{"compound": "Al3GaN4", "space_group": "Pm-3m", "system": "+2.25% biaxial strain in the (001) plane", "method": "PBE", "calculated band gap [eV]": 1.44, "experiment": "Al0.75Ga0.25N (alloy, wurtzite, P63mc): band gap 5.25 eV (film, 300 K, deep-UV photoluminescence)"}
{"compound": "CdHgSSe", "space_group": "R3m", "method": "HSEsol", "calculated band gap [eV]": 0.66}